Crystal; Space group; lab value; Method; Remark; Result
chalcocyanite (copper sulphate); -; -; BLYP; -; calculated E_g (direct) 0.62 eV
half-Heusler CoSbZr; -; -; B3LYP; -; "elastic stiffness c33 268 GPa; elastic stiffness c44 68.0 GPa; elastic stiffness c66 68.0 GPa"
lanthanum copper oxytelluride (LaCuOTe); No. 129; band gap 2.3 eV (ZrCuSiAs type); B3LYP; -; calculated E_g (direct) 2.84 eV
FeO4V2; No. 227; volume 10.79 Å³/atom (diffraction); revPBE+D3; D3 may have made this false; cell volume per atom 10.4 Å^3/atom
Li(H2SeO3)(HSeO3); Pc; formation enthalpy -1371.7 kJ/mol (single crystal, 298.15 K, solution calorimetry); PBEsol; -; E_f -1.13 eV per atom
Sr2YTaO6; P21/c; -; HSE06+D3; -; E_f -3.39 eV per atom
LaAu2Ge2; I4/mmm; a = 4.422, c = 10.45 Å (ThCr2Si2-type tetragonal, 300 K, powder XRD); BEEF-vdW; -; "unit-cell edge length a 4.512 Å; c-axis lattice parameter 10.758 Å"
CABB double perovskite; -; highest zone-centre phonon 177 cm⁻¹ (by Raman spectroscopy, on a single crystal); BLYP; without LO-TO splitting; highest optical phonon frequency at Γ 149 cm-1